{"formula": "Ga4TeS3Se2", "sg": "Cm", "xc": "WC", "formation energy [eV/atom]": -0.55}
{"formula": "VNbWC3", "sg": "I4mm", "case": "[100] axis strained uniaxially by +1.5%", "xc": "WC", "density of states within about 0.2 eV of the Fermi level [states/eV per atom]": 0.481}
{"formula": "wurtzite GaP", "sg": "P63mc", "case": "-1.5% biaxial strain in the (11-20) plane", "xc": "hybrid DFT (HSE06)", "theoretical band gap [eV]": 1.89, "expt.": "GaP (P63mc): band gap = 2.19 eV (nanostructure, film, 10 K, photoluminescence excitation)"}
{"formula": "GaAsS4", "sg": "I-4", "xc": "PET-MAD-S 1.6+D3(BJ) (machine-learned potential)", "elastic constant C44 [GPa]": 30.15, "Poisson's ratio (Hill average)": 0.233, "longitudinal speed of sound in a polycrystal [km/s]": 3.902, "transverse speed of sound in a polycrystal [km/s]": 2.303, "elastic Debye temperature [K]": 265.6}
{"formula": "Ca2In2S5", "sg": "P-3m1", "case": "+1.6% (0001) biaxial strain", "xc": "DFT (LDA)", "energy relative to the unstrained cell [meV/atom]": 3.198, "mean in-plane stress, positive in tension [GPa]": 1.457}
{"formula": "Sc4ZrCu", "sg": "P4/mmm", "xc": "SevenNet-l3i5 (machine-learned potential)", "elastic constant C44 [GPa]": 29.93, "Poisson's ratio (Hill average)": 0.357, "longitudinal speed of sound in a polycrystal [km/s]": 4.965, "transverse speed of sound in a polycrystal [km/s]": 2.342, "elastic Debye temperature [K]": 279.8}
{"formula": "TiNiCuAl", "sg": "F-43m", "xc": "HSE12s", "volume [Å³/atom]": 12.9}
{"formula": "AlSiS", "sg": "R-3m", "xc": "rev-vdW-DF2", "formation energy [eV/atom]": -0.67}
{"formula": "Zr3S5Te", "sg": "P3m1", "case": "-1.5% uniaxial strain along [11-20]", "xc": "HSE06+D3(BJ)", "theoretical band gap [eV]": 0.00}
{"formula": "Cu4In", "sg": "I4/m", "xc": "PET-OMAD-S (machine-learned potential)", "volume [Å³/atom]": 13.2}
{"formula": "SnSi7", "sg": "P3m1", "case": "[1-100] axis strained uniaxially by -0.8%", "xc": "vdW-DF3-opt1", "density of states within about 0.2 eV of the Fermi level [states/eV per atom]": 0.099}
{"formula": "KIn2", "sg": "Imma", "xc": "SOGGA", "volume [Å³/atom]": 30.6}
{"formula": "β-Co2P2O7", "xc": "HISS", "magnetic moment [μB/atom]": 0.55}
{"formula": "Zr2S3Te", "sg": "Pmn21", "xc": "OFR2", "remark": "doubtful: it includes the strain energy of another functional's geometry", "formation energy [eV/atom]": -1.51}
{"formula": "Cd2Zn2SeS3", "sg": "C2", "case": "cell parameters taken from Mg2Zn2SeS3", "xc": "DSH", "theoretical smallest direct gap [eV]": 3.045}
{"formula": "Ga3AlP2Sb2", "sg": "Cmm2", "xc": "DFT (r2SCAN)", "volume [Å³/atom]": 24.4}
{"formula": "Ca2PtSe", "sg": "R-3m", "xc": "DFT (PBEsol)", "bulk modulus [GPa]": 55}
{"formula": "SnBr2I2", "sg": "C2/c", "case": "P = 1.5 GPa", "xc": "r2SCAN+D3(BJ)", "theoretical smallest direct gap [eV]": 2.271}
{"formula": "wurtzite ZnSe", "sg": "P63mc", "case": "ε_biax = -4.5% in the (10-10) plane, all other strains zero", "xc": "PBEsol+D3(BJ)", "lowest optical phonon at the zone centre (negative if imaginary) [cm⁻¹]": 30.42, "mean electronic relative permittivity": 7.135, "long-wavelength refractive index (mean over directions)": 2.671, "expt.": "unstrained ZnSe (F-43m): electronic permittivity = 5.8, refractive index = 2.4 (infrared)"}
{"formula": "YScO4", "sg": "Cm", "case": "+2% (010) biaxial strain", "xc": "DFT (r2SCAN)", "energy relative to the unstrained cell [meV/atom]": 6.773, "mean in-plane stress, positive in tension [GPa]": 4.705}
{"formula": "palmierite-type Ba3Nb2O8", "sg": "R-3m", "case": "-2.4% biaxial strain in the (0001) plane, other dimensions held", "xc": "SevenNet-l3i5 (machine-learned potential)", "energy relative to the unstrained cell [meV/atom]": 8.587, "mean in-plane stress, positive in tension [GPa]": -3.305}
{"formula": "ZrCoZn", "sg": "Cmcm", "case": "ε = +1.6% along [001], all other strain components zero", "xc": "DFT (r2SCAN)", "mean distance to the nearest neighbour [Å]": 2.576, "shortest distance from Zr to its first shell of neighbours [Å]": 2.659, "longest distance from Zr to its first shell of neighbours [Å]": 3.356}
{"formula": "SrHf2Pt2", "sg": "I4/mmm", "xc": "HSE12s", "density of states within about 0.2 eV of the Fermi level [states/eV per atom]": 0.507}
{"formula": "MgHfPdIn", "sg": "F-43m", "xc": "DFT (PBEsol)", "Drude plasma energy (mean over directions) [eV]": 4.947, "resistivity times mean free path, ρλ (mean over directions) [10⁻¹⁶ Ω m²]": 13.66, "Poisson's ratio (Hill average)": 0.375}